La2MgTiO6 (P21/c, #14) (on the r2SCAN structure) was studied in r2SCAN with independent particles and HSE06's gap, at 589 nm, where its refractive index equals 2.16 and its birefringence equals 0.0278.
Within DFT (PBE), rock-salt VN (Fm-3m) is found to have an elastic constant C33 of 608 GPa, an elastic constant C44 of 124 GPa and an elastic constant C66 of 124 GPa. When VN (cubic, Fm-3m) is measured, the C44 is 132 GPa (epitaxial single-crystal film on MgO(001), 2.6 um thick, SAW velocity directional variation).
Within vdW-DF3-opt2, KCu4AsS4 (P21, #4) is found to have a volume of 19 Å³/atom. Experiment gives it a volume of 19.65 Å³/atom (293 K, diffraction).
NbMn2 (P63/mmc) was studied in PET-OMATPES (a learned potential that was trained on r2SCAN), at its own relaxed structure and not DFT's, where its energy of formation equals -0.1 eV/atom. Experiment gives it a formation enthalpy of -45.04 kJ/mol (C14 Laves, MgZn2-type, 298 K, drop isoperibolic calorimetry in Ni bath).
CaI2 (P-3m1, #164) was studied in optB88-vdW, where its energy of formation equals -1.7 eV/atom. Measurements on it find a formation enthalpy of -127.8 kcal/mol (CdI2 type, 298 K).
NiNb2O6 (Pbcn, #60) was studied in HSEsol, where its volume equals 11 Å³/atom. Experiment gives NiNb2O6 (Pbcn) a volume of 11.09 Å³/atom (diffraction).
Mn3O4 (I41/amd) was studied in PBE+U, where its bulk modulus equals 118 GPa. Experiment gives it a bulk modulus of 137 GPa (hausmannite, powder, isothermal, K' assumed 4, diamond anvil cell XRD).
ilmenite-type CoTiO3 was studied in vdW-DF3-opt2, where its volume equals 10 Å³/atom. Measurements on it find a volume of 10.31 Å³/atom (diffraction).
Within rev-vdW-DF2, antifluorite Mg2Si is found to have a volume of 21 Å³/atom. Measurements on it find a volume of 21.34 Å³/atom (diffraction).
A-type La2O3 was studied in DFT-LDA, where its volume equals 16 Å³/atom. Experiment gives La2O3 (Ia-3) a volume of 18.62 Å³/atom (diffraction).
half-Heusler ZrNiSn (F-43m) (on the r2SCAN structure) was studied in DD-RSH-CAM with spin-orbit coupling, where its calculated band gap equals 0.3 eV. Experimentally, it has a band gap of 0.5 eV (half-Heusler, single crystal, angle-resolved photoemission spectroscopy).
Within revTPSS, CsCl-type CsI is found to have a bulk modulus of 10 GPa. In the lab, it shows a bulk modulus of 13 GPa (cubic, polycrystal, 293 K).
Within PBE0, monoclinic LaVO4 is found to have a lattice constant a of 6.710 Å, a lattice constant b of 7.284 Å, a lattice constant c of 8.391 Å and a cell angle β of 125.58 degrees. Measurements on it find b = 7.283 Å (powder XRD at ambient pressure, on the paper's own axes).
K2SO4 (Pnma) was studied in rev-vdW-DF2, where its volume equals 15 Å³/atom. In experiments on K2SO4 (Pnma), the volume is 15.17 Å³/atom (15 K, diffraction).
Within rVV10, orthorhombic Cr7C3 is found to have a net moment of 0.0 μB/atom.
Within vdW-DF3-opt2, tetragonal BiOBr (P4/nmm, #129) is found to have an energy of formation of -1.2 eV/atom. In the lab, it shows a formation enthalpy of -297 kJ/mol.
Within B3LYP, AlVTe2O8 (P21/c, #14) is found to have an energy of formation of -1.9 eV/atom.
Within HSE06 hybrid DFT, Pb2NbO2(SeO3)2Cl (P21, #4) is found to have a volume of 17 Å³/atom. When Pb2NbO2(SeO3)2Cl (P21) is measured, the volume is 16.40 Å³/atom (293 K, diffraction).
Within r2SCAN+rVV10, 1T-SnS2 (remark: without LO-TO splitting) is found to have a top optical phonon of 344 cm-1. In experiments on it, the highest zone-centre phonon is 339 cm⁻¹ (single crystal, room-temperature far-infrared reflectivity).
Within r2SCAN0, Mg3(BO3)2 (Pnnm) (remark: of the electrons alone, at long wavelengths) is found to have a refractive index of 1.62 and a birefringence of 0.0178. In the lab, it shows a refractive index of 1.6527 (at 589 nm, least principal value, 298 K).
Within evGW0, Ag2PdO2 (Immm, #71) (on the r2SCAN structure) is found to have a calculated least direct gap of 1.82 eV.
CuV2S4 (Fd-3m) was studied in HSEsol, where its volume equals 17 Å³/atom.
RuB2-type OsB2 was studied in AM05, where its volume equals 9 Å³/atom. As measured, it has a volume of 9.18 Å³/atom (diffraction).
BiCuOSe (P4/nmm, #129) was studied in BEEF-vdW, where its longitudinal speed of sound equals 3.54 km/s, its transverse speed of sound equals 1.78 km/s and its Debye temperature equals 222 K. In experiments on BiCuOSe (P4/nmm), the longitudinal speed of sound is 3290 m/s, the transverse speed of sound is 1.9 km/s (polycrystal, 295 K, ultrasonic pulse-echo) and the Debye temperature is 243 K (polycrystal, from elastic constants, from ultrasonic speeds of sound).
Within r2SCANh, Fe2B2O5 (P-1, #2) is found to have a calculated least direct gap of 2.47 eV. Measurements on it find a band gap of 3.6 eV (absorption edge from diffuse reflectance).
half-Heusler HfCoSb (F-43m) was studied in optB88-vdW, where its isotropic shear modulus equals 80.3 GPa, its isotropic Young's modulus equals 203 GPa, its isotropic Poisson's ratio equals 0.263, its elastic constant C11 equals 272 GPa, its elastic constant C12 equals 78.3 GPa and its elastic constant C13 equals 78.3 GPa. In the lab, it shows a Young's modulus of 192 GPa (half-Heusler, polycrystal, PEM).
Within RPBE, brucite Mg(OH)2 (remark: it relaxed far from the starting structure) is found to have a volume of 11 Å³/atom. Experimentally, it has a volume of 8.20 Å³/atom (diffraction).
Within HSE06+D3, ICl (P21/c, #14) is found to have an energy of formation of -0.2 eV/atom. Experiment gives ICl (P21/c) a formation enthalpy of -8 kcal/mol (298 K).
CuAl2-type Zr2Ni was studied in LAK, where its spin moment of Ni equals 0.00 μB.
Ni2VGa (Fm-3m, #225) was studied in revPBE+D3, where its net moment equals 0.0 μB/atom.
Within vdW-DF-cx, InSb is found to have an isotropic shear modulus of 19.7 GPa, an isotropic Young's modulus of 51.0 GPa, an isotropic Poisson's ratio of 0.295, an elastic constant C11 of 58.8 GPa, an elastic constant C12 of 33.0 GPa and an elastic constant C13 of 33.0 GPa. Experimentally, it has a shear modulus of 24.2 GPa (zincblende, isotropic polycrystal average), a Young's modulus of 61.9 GPa (zincblende, isotropic polycrystal average), a Poisson's ratio of 0.298 (isotropic average of measured elastic constants), a C11 of 67.2 GPa (single crystal, 298 K, adiabatic) and a C12 of 35.9 GPa.
Within DFT-LDA, BaZnF4 (Cmc21, #36) is found to have an isotropic shear modulus of 28.1 GPa, an isotropic Young's modulus of 74.0 GPa, an isotropic Poisson's ratio of 0.317, an elastic constant C11 of 160 GPa, an elastic constant C12 of 52.1 GPa and an elastic constant C13 of 75.2 GPa.